DFT results

CsZnP (space group #187) / PBEsol (remark: doubtful) / average high-frequency dielectric constant: 8.588 / polarization-averaged long-wavelength refractive index: 2.930
2H-tantalum diselenide (space group #194), -2% uniaxial strain along [11-20] / r2SCAN+D3(BJ) / average volume per atom: 22.0 Å3/atom [experiment: unstrained TaSe2 (P63/mmc): volume 21.58 Å³/atom (diffraction)]
tungsten tetraboride (WB4) (space group #71), +1.12% shear strain between [100] and [010] / HSE06 / density of states within about 0.2 eV of the Fermi energy: 0.063 states/eV per atom / E_strain: 1.020 meV per atom / shear stress: 3.472 GPa
MnPd5 (space group #65) / WC / density of states within about 0.2 eV of the Fermi energy: 1.169 states/eV per atom / near-E_F spin polarization: 14.82 % / maximum local spin moment: 3.841 μB